First-principles data

When ordered Hf₀.₂Zr₀.₈Se₂ [I4/m] is calculated with SevenNet-0 (machine-learned potential) (remark: without LO-TO splitting), the top optical phonon is 188 cm-1.
We ran PET-OMAD-S (machine-learned potential) on Cs₂LiPb₃I₉ [P-3m1] (remark: without LO-TO splitting) and found that its top optical phonon is 127 cm-1.
Measurements on unstrained LaTaO4 (P21/c) find a highest zone-centre phonon of 832 cm⁻¹ (polycrystal, 97.5% dense, infrared reflectivity fit). When lanthanum tantalate [P-4m2] (keeping the LuTaO₄ lattice) is calculated with DFT (PBEsol) (remark: without LO-TO splitting), the top optical phonon is 757 cm-1.
We ran PET-MAD-S 1.6 (machine-learned potential) on Rb₂PbCdI₆ [P4/mmm] (remark: without LO-TO splitting) and found that its top optical phonon is 134 cm-1.
We ran MACE-MPA-0 (machine-learned potential) on ordered PtGe₀.₅Si₀.₅ [Pmc2₁] (remark: without LO-TO splitting) and found that its top optical phonon is 358 cm-1.
We ran DFT (PBE) on AgTl [P4/mmm] (remark: without LO-TO splitting) and found that its top optical phonon is 95 cm-1.
When VW3 [Cmmm] (+2.4% biaxial strain in the (010) plane) is calculated with PET-OMAD-S (machine-learned potential) (remark: without LO-TO splitting), the top optical phonon is 255 cm-1.
When Mg₂PCl [R3m] is calculated with SevenNet-l3i5+D3(BJ) (machine-learned potential) (remark: without LO-TO splitting), the top optical phonon is 461 cm-1.